crystal & space group & method & formation energy per atom [eV/atom] & measured \\
\hline
VLaI$_{5}$O$_{16}$ & P2$_{1}$/c & r2SCAN+D4 & -1.08 & - \\
pseudowollastonite-type strontium metasilicate & - & DFT-PBE & -3.01 & formation enthalpy = -1633.9 kJ/mol (298 K) \\
C14 Os$_{2}$Y & - & MS2 & -0.24 & formation enthalpy = -74.4 kJ/mol (powder, direct synthesis calorimetry at 1473 K) \\
diyttrium carbide electride & R-3m & hybrid DFT (HSE06) & -0.37 & - \\
Bi$_{3}$O$_{4}$Cl & C2/c & DFT (r2SCAN) & -1.34 & - \\
demicheleite-(Br) (bismuth sulfobromide) & Pnma & r2SCAN+rVV10 & -0.66 & formation enthalpy = -0.5811 eV/atom (powder, 298 K, decomposition pressure measurements) \\
Sn$_{3}$Hf$_{5}$ & P6$_{3}$/mcm & HSEsol & -0.52 & - \\
olivine-type Mg$_{2}$GeSe$_{4}$ & - & HSEsol & -0.98 & - \\
Sn$_{3}$Ce & Pm-3m & PBE+D3 & -0.58 & formation enthalpy = -234.4 kJ/mol, or -0.6073 eV/atom (powder, direct calorimetry) \\
yttrium nickel borocarbide & I4/mmm & DFT (LDA) & -0.58 & - \\
zirconium germanate & I4$_{1}$/a & HSE06+D3 & -2.74 & - \\
MoSi2-type Hf2Cu & I4/mmm & vdW-DF-cx & -0.17 & - \\